Simulation summary

SevenNet-0+D3(BJ) (machine-learned potential) gives orthorhombic MnMgRbCsF6 [Pmmm, No. 47] a volume of 15.3 Å³/atom.

DFT-PBEsol gives monoclinic Y5SiTe5 [C2/m, No. 12] a volume of 29.6 Å³/atom.

PET-MAD-S 1.6 (machine-learned potential) predicts that monoclinic ordered LaZn0.5Cd0.5Si [C2, No. 5] has a volume of 23.8 Å³/atom.

DFT-PBEsol gives Pb3Te2Br2 [P-1] a volume of 36.3 Å³/atom.

DFT-PBEsol predicts that hexagonal Al3PtY3Ge2 [P-62m, No. 189] has a volume of 19.3 Å³/atom.

HISS gives rhombohedral Os2Ba6N6O [R-3, No. 148] (remark: doubtful: the cell isn't fully relaxed) a volume of 21.5 Å³/atom.

DFT-r2SCAN gives orthorhombic BiLiNa2O4 [Fmmm, No. 69] a volume of 12.5 Å³/atom.

optB86b-vdW gives cubic VCsN2 [Fd-3m, No. 227] a volume of 18.2 Å³/atom.

PET-OMat-S (machine-learned potential) gives tetragonal Pt3Fe2Mo [P4/mmm, No. 123] a volume of 14.5 Å³/atom.

DFT-PBEsol gives monoclinic Pd2Ir3CoY8 [Pm, No. 6] a volume of 21.9 Å³/atom.

DFT-PBEsol gives ScPdGa [Pnma] a volume of 16.8 Å³/atom.

DFT-r2SCAN predicts that monoclinic Al2Zn2Mg7 [C2/m, No. 12] has a volume of 19.5 Å³/atom.

DFT-r2SCAN predicts that orthorhombic SnC3Si12 [Fmm2, No. 42] has a volume of 16.5 Å³/atom.

DFT (LDA) gives SrZrO3 [Pmc21] a volume of 13.4 Å³/atom. Experimentally, SrZrO3 (Pnma) has a volume of 13.79 Å³/atom (diffraction).

SevenNet-l3i5 (machine-learned potential) gives monoclinic AgKCl3 [C2/c, No. 15] (remark: doubtful: it relaxed to a cell whose proportions differ from the given one's by over 8%) a volume of 32.3 Å³/atom.

r2SCAN+rVV10 gives monoclinic Al6CuNiPt2 [Cm, No. 8] a volume of 15.0 Å³/atom.